With HSE06+D3, we obtain for orthorhombic La$_3$AlS$_6$ (space group No. 36) a V/N of 25 Å³/atom.
With r2SCAN+U, we obtain for orthorhombic Rb$_2$VO$_3$ (space group No. 64) a V/N of 19 Å³/atom.
With r2SCAN+U, we obtain for trirutile-type nickel tantalate a V/N of 11 Å³/atom. Experimentally, NiTa2O6 (P42/mnm) has a volume of 11.33 Å³/atom (diffraction).
With r2SCAN+rVV10, we obtain for TlCr2Te4 (space group R-3m) a V/N of 27 Å³/atom.
Calculations on monoclinic Tb$_3$Dy$_2$Te$_6$ (space group No. 12) with r2SCAN+rVV10 yield a V/N of 31 Å³/atom.
Calculations on tetragonal PrNdTe (space group No. 139) with rev-vdW-DF2 yield a V/N of 30 Å³/atom.
With HSE06, we obtain for spinel zinc indate a V/N of 13 Å³/atom.
Calculations on rhombohedral Ba$_3$Tm$_4$O$_9$ (space group No. 146) with r2SCAN yield a V/N of 16 Å³/atom. When it is measured, the volume is 16.51 Å³/atom (diffraction).
With r2SCAN, we obtain for orthorhombic CdZn$_2$S$_3$ (space group No. 36) a V/N of 21 Å³/atom.
With r2SCAN+rVV10, we obtain for La5RhGa2 (space group I4/mcm) a V/N of 28 Å³/atom.
With r2SCAN+rVV10, we obtain for perovskite yttrium orthoscandate a V/N of 12 Å³/atom.
With HSE06, we obtain for tetragonal AgMg$_2$GaTe$_4$ (space group No. 82) a V/N of 32 Å³/atom.
Calculations on monoclinic TlSbO$_4$ (space group No. 14) with r2SCAN yield a V/N of 13 Å³/atom.
Calculations on tetragonal YMgGa$_3$ (space group No. 119) with r2SCAN yield a V/N of 20 Å³/atom.
With r2SCAN, we obtain for Hf3CN2 (space group Immm) a V/N of 12 Å³/atom.
Calculations on orthorhombic Gd$_4$O$_4$Se$_3$ (space group No. 38) with r2SCAN yield a V/N of 19 Å³/atom.